Rb2PbO3 (No. 63) by SevenNet-0 (machine-learned potential) => volume 21.4 Å³/atom; vs experimental value: Rb2PbO3 (Cmc21): volume = 20.34 Å³/atom (diffraction)
3R-CuInO2 by PBEsol => volume 13.5 Å³/atom; vs experimental value: volume = 13.60 Å³/atom (diffraction)
GeSiO4 (P-6m2) by r2SCAN => volume 18.7 Å³/atom
MgZnTe2 (No. 156) by PBE => volume 32.0 Å³/atom
ZrTaCoSi2 (No. 119), -1% biaxial strain in the (001) plane by PET-OMat-S (machine-learned potential) => volume 15.6 Å³/atom
Ti3Mo5CN7 (No. 8), +1.2% biaxial strain in the (010) plane by PBE => volume 10.2 Å³/atom
ZrVMo2 (No. 10) by SevenNet-l3i5 (machine-learned potential) => volume 16.7 Å³/atom
InAs, +2.4% biaxial strain in the (111) plane by PBEsol => volume 29.2 Å³/atom; vs experimental value: unstrained InAs (F-43m): volume = 27.79 Å³/atom (diffraction)
Al2PAs (No. 160) by LDA => volume 21.1 Å³/atom
Sn2Si3C4Ge (Cm) by SevenNet-l3i5 (machine-learned potential) => volume 14.6 Å³/atom
CrSi2-type TaGe2, +2.25% biaxial strain in the (0001) plane by CHGNet 0.3.0 (machine-learned potential) => volume 16.8 Å³/atom; vs experimental value: unstrained TaGe2 (P6222): volume = 15.79 Å³/atom (diffraction)
InGaN2 (No. 156), P3m1 order with 50% unlike pairs by LDA => volume 13.1 Å³/atom
MgB2H8 (No. 164) by PBE+D3(BJ) (remark: doubtful) => volume 9.2 Å³/atom
TaTi2Al6 (No. 21), at 10 GPa by PET-MAD-S 1.6 (machine-learned potential) => volume 15.1 Å³/atom
MgNiTi2O6 (R3) by SevenNet-l3i5+D3(BJ) (machine-learned potential) => volume 10.2 Å³/atom
Mg5ZnSe6 (C2/m) by PBEsol => volume 19.9 Å³/atom
NbTaAl6 (No. 12) by PBE => volume 16.0 Å³/atom
Ge2Sn (No. 156) by GFN1-xTB (tight binding) => volume 26.9 Å³/atom
Ga3Te2S (No. 164), P3m1 order with 17% unlike pairs by PET-MAD-S 1.6 (machine-learned potential) => volume 22.9 Å³/atom
rock-salt YN by rev-vdW-DF2 => volume 14.6 Å³/atom; vs experimental value: volume = 14.65 Å³/atom (diffraction)
Gd2O2Te (I4/mmm) by r2SCAN => volume 19.8 Å³/atom; vs experimental value: volume = 19.67 Å³/atom (diffraction)
rhombohedral AgBiSe2 by PBEsol => volume 23.8 Å³/atom; vs experimental value: volume = 24.77 Å³/atom (diffraction)
Co (No. 63) by EAM (force field) => volume 12.0 Å³/atom; vs experimental value: Co (Fm-3m): volume = 11.13 Å³/atom (291 K, diffraction)
Re3B (No. 63), -1% biaxial strain in the (001) plane by r2SCAN => volume 12.2 Å³/atom; vs experimental value: unstrained Re3B (Cmcm): volume = 12.21 Å³/atom (diffraction)